{"formula": "V5O12", "sg": "P21/c", "xc": "r²SCAN+U", "bulk modulus K [GPa]": 48}
{"formula": "Fe4Ti2O9", "sg": "#9", "xc": "DFT-HSE06", "computed lowest direct bandgap [eV]": 1.14}
{"formula": "Ge2Te3", "sg": "#162", "xc": "vdW-DF-cx", "crystal density [g/cm^3]": 6.13, "E_compound − E_competing phases [meV atom⁻¹]": 48, "DOS(EF) [per eV per atom]": 0.40}
{"formula": "La2NiGa", "sg": "P21/m", "case": "(001) surface, no spin", "xc": "r²SCAN+rVV10", "surface formation energy [J/m^2]": 1.05}
{"formula": "ScTcGa", "sg": "Imma", "xc": "DFT-r2SCAN", "average volume per atom [A^3/atom]": 16.7}
{"formula": "ThP2", "sg": "#62", "xc": "DFT-r2SCAN", "magnetic moment [μB per atom]": 0.00}
{"formula": "BaZnCoF7", "sg": "P21/c", "xc": "r²SCAN+U", "average volume per atom [A^3/atom]": 13.2}
{"formula": "PbZrO4", "sg": "I41/a", "case": "(101) surface", "xc": "DFT-r2SCAN", "surface formation energy [J/m^2]": 1.08}
{"formula": "KGeON", "sg": "#29", "case": "(010) surface plane", "xc": "DFT-r2SCAN", "valence band maximum below the vacuum level [eV]": 3.15}
{"formula": "trirutile Ta2VO6", "case": "transition: Néel", "xc": "r²SCAN fit to orders", "Curie-Weiss temperature from energy mapping [K]": -68}
{"formula": "MnPd3Zn12", "sg": "#123", "case": "(114) surface plane", "xc": "DFT-r2SCAN", "work function [eV]": 4.63}
{"formula": "baddeleyite (zirconia)", "xc": "the RPA on formation and cohesion (on r²SCAN's orbitals)", "cohesive energy E_coh from ACFDT-RPA [eV/atom]": 7.31, "lab value": "cohesive energy 7.562 eV per atom (monoclinic, 0 K)"}
{"formula": "PtCrSbO6", "sg": "#102", "case": "(100) surface plane", "xc": "r²SCAN+U", "surface formation energy [J/m^2]": 1.70}
{"formula": "BaSr3Si4O12", "sg": "#5", "xc": "DFT-HSE06", "computed lowest direct bandgap [eV]": 6.32, "computed Eg (with SOC) [eV]": 6.32}
{"formula": "CeGa2H2", "sg": "#164", "xc": "DFT-r2SCAN", "bulk modulus K [GPa]": 72}
{"formula": "Li2Ta4O11", "sg": "#167", "case": "(10-11) surface plane", "xc": "DFT-r2SCAN", "surface formation energy [J/m^2]": 1.19}
{"formula": "TmNiGa", "sg": "#62", "case": "(210) surface plane, spin polarisation off", "xc": "DFT-r2SCAN", "surface formation energy [J/m^2]": 1.46}
{"formula": "NiAs-type IrSn", "xc": "DFT-r2SCAN", "shear modulus μ [GPa]": 63, "elastic modulus (E) [GPa]": 168}
{"formula": "Sr2HfRuO6", "sg": "#87", "xc": "DFT-r2SCAN", "computed VBM–CBM gap [eV]": 0.00}
{"formula": "Ba2As2Se5", "sg": "#4", "xc": "r²SCAN+rVV10", "shear modulus μ [GPa]": 16, "elastic modulus (E) [GPa]": 41}
{"formula": "L12 CoNi3", "sg": "#221", "xc": "DFT-r2SCAN", "bulk modulus K [GPa]": 213}
{"formula": "Fe6Ga", "sg": "#12", "case": "(20-1) surface plane", "xc": "DFT-r2SCAN", "work function [eV]": 4.03}
{"formula": "wolframite-type manganese molybdate", "case": "(11-1) surface plane", "xc": "r²SCAN+U", "surface formation energy [J/m^2]": 0.69}
{"formula": "Cs2NaAl3F12", "sg": "R-3m", "xc": "DFT-r2SCAN", "average volume per atom [A^3/atom]": 14.4, "lab value": "volume 14.44 Å³/atom (diffraction)"}
{"formula": "rubidium lithium molybdate", "sg": "#9", "case": "(11-1) surface plane", "xc": "DFT-r2SCAN", "remark": "may be polar", "surface formation energy [J/m^2]": 0.49}
{"formula": "BaSr2MgSi2O8", "sg": "#164", "xc": "DFT-r2SCAN", "crystal density [g/cm^3]": 4.71, "E_compound − E_competing phases [meV atom⁻¹]": -16, "atomisation energy per atom [eV/atom]": 6.08}
{"formula": "SrCa3O4", "sg": "#65", "case": "(021) surface plane", "xc": "DFT-r2SCAN", "valence band maximum below the vacuum level [eV]": 4.02}
{"formula": "Cd4TeSe3", "sg": "#215", "xc": "a photovoltaic cell's simulation (drift-diffusion, with HSE06's gap and AMSET on r²SCAN's bands)", "monochromatic cell efficiency η at 638 nm [%]": 34.1, "FF (laser, λ = 638 nm) [%]": 80, "Jsc/Pin (638 nm laser) [mA/W]": 506, "Voc (638 nm laser) [V]": 0.85}
{"formula": "FeSi-type OsSi", "sg": "P213", "xc": "DFT-r2SCAN", "crystal density [g/cm^3]": 13.46, "E_compound − E_competing phases [meV atom⁻¹]": -2, "atomisation energy per atom [eV/atom]": 6.77, "lab value": "density 13.71 g/cm³ (FeSi type)"}
{"formula": "RbCaPS4", "sg": "#11", "xc": "diffusion Monte Carlo on cohesion (with LDA's fixed nodes, against r²SCAN)", "DMC correction to E_coh [eV/atom]": -0.06}
{"formula": "Rb2Pb2S3", "sg": "#199", "xc": "r²SCAN+rVV10", "magnetic moment [μB per atom]": 0.00}
{"formula": "zircon-type hafnium silicate", "xc": "DFT-HSE06", "magnetic moment [μB per atom]": 0.00}